zinc cadmium selenide Zn2CdSe3 (Cmc2_1) by DFT (PBE) → me* 0.08 m₀
Sn2Se3Te, sheet by HSE06 hybrid DFT (remark: doubtful: the step to a band edge, which was taken from another method's bands, may not hold here) → electron affinity (EA) 5.27 eV
cubic vanadium monocarbide by DFT (PBEsol) → B0 327 GPa
ordered BaZr0.5Ti0.5O3 (Pmm2), +2% biaxial strain in the (001) plane by PET-MAD-S 1.6 (machine-learned potential) → volume 14.3 Å^3/atom
rutile GeO2 (P42/mnm), +1% uniaxial strain along [100] by HSE06+D3(BJ) → calculated band-gap energy 3.52 eV [experiment: unstrained GeO2 (rutile, P42/mnm): band gap = 4.6 eV (single crystal, spectroscopic ellipsometry)]
iron chromium platinum oxide FeCr2PtO6 (Cmmm) by PBE+U → net magnetization 1.02 μB/atom
Ru7Co intermetallic (Amm2), -0.5% uniaxial strain along [001] by DFT (PBEsol) → calculated band-gap energy 0.00 eV
ordered Mg0.5Cd0.5SnO2 (Pm) by MACE-MPA-0 (machine-learned potential) → shear modulus (VRH average) 15.60 GPa, Hill-averaged Young's modulus 42.28 GPa, Hill-averaged Poisson ratio 0.355, polycrystalline longitudinal sound velocity 3.548 km/s, shear sound speed (polycrystalline) 1.680 km/s, Debye temperature derived from elastic moduli 221.2 K
ScRh intermetallic (Pm-3m), on the lattice of YRh by DFT (PBEsol) (remark: doubtful) → mean Fermi velocity ⟨vF⟩ 4.491 10⁵ m/s
ordered Ba0.5Ca0.5Si2 (P2/m) by optB88-vdW (remark: doubtful: it includes the strain energy of another functional's geometry) → formation energy per atom -0.38 eV atom⁻¹
ordered Cd0.5Zn0.5Se (R3m) by AM05 → me* 0.08 m₀
HfW2TiO8 (Pmmm), -2.4% biaxial strain in the (010) plane, other dimensions held by PET-OMat-S (machine-learned potential) (remark: doubtful: it relaxed to a cell whose proportions differ from the given one's by over 8%) → strain-induced change in total energy 27.18 meV per atom, mean in-plane stress σ∥ (positive = tensile) -15.99 GPa
Li5SbO5 (C2/m), +3% uniaxial strain along [001] by GW (G0W0@PBE) → calculated band-gap energy 5.26 eV
ε-triiron nitride by DFT (PBE) (remark: doubtful) → mass per unit volume 7.369 g/cm3 [experiment: density = 7.36 g/cm³]
gallium(II) telluride, 2D slab, -0.75% biaxial strain in its plane by HSE06@PBE → calculated lowest direct bandgap 2.518 eV
manganese zinc tin carbide Mn6ZnSnC2 (P4/mmm) by DFT (PBEsol) → lattice parameter along the a axis 3.817 Å, unit cell dimension c 7.638 Å, mass per unit volume 8.025 g/cm3, average nearest-neighbor distance ⟨dNN⟩ 2.063 Å, shortest bond length from C to its first coordination sphere 1.898 Å, longest C–neighbour distance in the first coordination sphere 1.920 Å
barium copper sulfide Ba2CuS3 (P-6) by DFT (PBEsol) → volume 33.9 Å^3/atom
ordered GaP0.4As0.2Sb0.4 (Cm), -1.5% uniaxial strain along [001] by DFT (PBEsol) → me* 0.16 m₀
carbon dioxide (Ima2) by PET-OMAD-S+D3(BJ) (machine-learned potential) → volume 9.2 Å^3/atom [experiment: CO2 (Pa-3): volume = 14.82 Å³/atom (150 K, diffraction)]
ordered PbZr0.5Hf0.5O3 (R3m), +1.6% uniaxial strain along [0001], other dimensions held by r2SCAN meta-GGA (remark: doubtful) → shortest bond length from Pb to its first coordination sphere 2.432 Å, longest Pb–neighbour distance in the first coordination sphere 2.442 Å
SnGeSi (P3m1) by MACE-MPA-0 (machine-learned potential) → formation energy per atom 0.09 eV atom⁻¹
InSbI6 (R3) by PET-MAD-S 1.6+D3(BJ) (machine-learned potential) → formation energy per atom -0.78 eV atom⁻¹
vanadium tungsten oxide VWO5 (Pmn2_1) by BLYP → average DOS within approximately ±0.4 eV of the Fermi level 0.175 states/eV per atom, spin polarisation in the vicinity of the Fermi level 53.20 %, maximum site-projected spin moment 0.548 Bohr magnetons
ordered Ge0.125Si0.875 (P-4m2), -2% biaxial strain in the (001) plane by revPBE → volume 20.6 Å^3/atom